HSE06 predicts that monoclinic Ni2CoPt6Zn3 (C2/m) (keeping the Mg3Pt6CoNi2 lattice) has a calculated band gap of 0.00 eV.
mTASK gives orthorhombic ZnPbCd2STe3 (Amm2) (keeping the Cd2HgZnSTe3 lattice) a calculated band gap of 0.00 eV.
LDA predicts that SbH (Ama2) has a calculated band gap of 0.00 eV.
GGA-PBEsol predicts that trigonal GeSi6C (P3m1) has a calculated band gap of 0.00 eV.
HSE06 gives rhombohedral AlGaAu3Sb5 (R3m) (keeping the In3GaAlSb5 lattice) a calculated band gap of 0.00 eV.
r²SCAN predicts that tetragonal ordered AlAs0.25Sb0.75 (P-4m2) (+1% uniaxial deformation along [100]) has a calculated band gap of 1.19 eV.
rev-vdW-DF2 gives GeBr4 (I-42m) (on the lattice of SiBr4) a calculated band gap of 2.55 eV.
HSE06 predicts that rhombohedral cesium germanium bromide (keeping the CsGeCl3 lattice) (remark: doubtful: the cell's symmetry or starting geometry may have kept it from a lower structure) has a calculated band gap of 0.99 eV.
HSE12 gives orthorhombic Rh2Ta (Cmmm) a calculated band gap of 0.00 eV.
GAM predicts that orthorhombic ordered Sn0.75Ge0.25O2 (Immm) has a calculated band gap of 1.22 eV.
LDA gives Ag4SiGeSeS5 (Cm) a calculated band gap of 0.00 eV.
r²SCAN predicts that MgTa2O6 (Imm2) has a calculated band gap of 3.48 eV. Measurements on MgTa2O6 (P42/mnm) find a band gap of 4.28 eV (absorption edge in optical transmission).
BLYP predicts that hexagonal BiBaLi (P63/mmc) has a calculated band gap of 0.76 eV.
TASK predicts that trigonal AlIn2N2Sb (P3m1) has a calculated band gap of 0.00 eV.
LDA gives trigonal Ga9NAs8 (P31m) (+2.4% biaxial strain parallel to (10-10)) a calculated band gap of 0.00 eV.
r²SCAN predicts that rhombohedral Sn2Mg3Se5 (R-3m) (keeping the Mg3Zn2Se5 lattice) (remark: doubtful: the gap is so narrow that the bands may be crossed or inverted) has a calculated band gap of 0.09 eV.